Within PBEsol+SOC, Cs₂FeBrF₆ in I4/mmm is found to have a magnetic moment of 0.50 μB/atom.
SrCuMnGe2 in F222 (F222 order) was studied in PBEsol (remark: not the ground state), where its magnetic moment equals 0.53 μB/atom.
Within HSE06, NpSb in P4/mmm (remark: doubtful: it relaxed to a cell whose proportions differ from the given one's by over 8%) is found to have a magnetic moment of 2.15 μB/atom.
Ni₇Al in Fm3̄m was studied in revTPSS, where its magnetic moment equals 0.39 μB/atom.
Cs2LiCrH6 in P-3m1 (on the lattice of Rb2LiCrH6) was studied in LDA, where its magnetic moment equals 0.30 μB/atom.
TiMnPtTl in F-43m was studied in rSCAN (remark: doubtful), where its magnetic moment equals 0.69 μB/atom.
MgFeIr in Imma (spins up-up-down-down) was studied in BEEF-vdW, where its magnetic moment equals 0.00 μB/atom.
Within optB86b-vdW, ordered MnIn₀.₅Al₀.₅ in P4/mmm (remark: doubtful: the cells may differ in a second way, such as a distortion that only some of them made, so their differences needn't come from the stated change) is found to have a magnetic moment of 1.21 μB/atom.
Within r2SCAN, Gd₂CN₂O₂ in P3̄m1 (+1.5% biaxial (0001) strain at constant perpendicular cell length) is found to have a magnetic moment of 2.00 μB/atom.
Within LDA, CrFe₂Pt in I4̄m2 (remark: doubtful) is found to have a magnetic moment of 0.55 μB/atom.
Within v2-sregTM, MnPd₄CuGa₂ in P4/mmm (pressurized to 1.5 GPa) is found to have a magnetic moment of 0.00 μB/atom.
Within PBEsol, Fe8Au in Immm (spins ferromagnetic) is found to have a magnetic moment of 2.24 μB/atom.
Ni₄CoSn in C2/m was studied in v2-sregTM, where its magnetic moment equals 0.45 μB/atom.
Zr₃Fe₂Rh in P4/mmm was studied in LDA, where its magnetic moment equals 0.10 μB/atom.
Ti₂CoAl₅ in P4/mmm (pressurized to 1.5 GPa) was studied in PBEsol, where its magnetic moment equals 0.10 μB/atom.
FeCo2Ni9 in P4/mmm (at 2 GPa) was studied in HSEsol, where its magnetic moment equals 1.19 μB/atom.
Within LDA, Fe₆InSb in P4/mmm (+3.6% biaxial (001) strain at constant perpendicular cell length) is found to have a magnetic moment of 1.64 μB/atom.
Ta₂WVSe₈ in P3m1 (lattice fixed to that of Ta₂WVS₈) was studied in HSE06 (remark: doubtful), where its magnetic moment equals 0.08 μB/atom.
Within r2SCAN, cubic CaVO₃ (lattice fixed to that of SrVO₃) is found to have a magnetic moment of 0.20 μB/atom.
Within r2SCAN, Fe₄Cd₃Ge in P4/mmm (remark: doubtful: it relaxed to a cell whose proportions differ from the given one's by over 8%) is found to have a magnetic moment of 1.39 μB/atom.
Within LDA, MnFeHfSn2 in I-4m2 is found to have a magnetic moment of 0.95 μB/atom.
Within HSE06, In₂VF₆ in C2/m (AFM, alternating (110) planes) is found to have a magnetic moment of 0.00 μB/atom.
Within TM, Pb2RuTaO6 in P4/mmm (at 5 GPa) is found to have a magnetic moment of 0.10 μB/atom.
Within r2SCAN, SrCu3Si4O12 in Im-3 is found to have a magnetic moment of 0.15 μB/atom.
Na3Li3Zn2NiO6 in P31m was studied in PBEsol, where its magnetic moment equals 0.13 μB/atom.
Within PBEsol, MnPt4Cu3 in Pmmm is found to have a magnetic moment of 0.50 μB/atom.
Pr2O3 in P-3m1 was studied in PBEsol, where its magnetic moment equals 0.80 μB/atom.
SmFe₂C₂ in I4/mmm (biaxially strained by +1.5% in the (100) plane) was studied in v2-sregTM, where its magnetic moment equals 1.04 μB/atom.
CdFeIr₂ in Fm3̄m was studied in SOGGA, where its magnetic moment equals 1.06 μB/atom.
FeCu₂ in P2₁/m was studied in r2SCAN (remark: not the ground state), where its magnetic moment equals 0.00 μB/atom.
Within LDA, Heusler MnCo₂Sn is found to have a magnetic moment of 1.26 μB/atom. As measured, it has a saturation moment per atom of 1.27 μB (saturation magnetisation).
Within HSE06, Mn₄Co₃Pt in P4/mmm is found to have a magnetic moment of 2.46 μB/atom.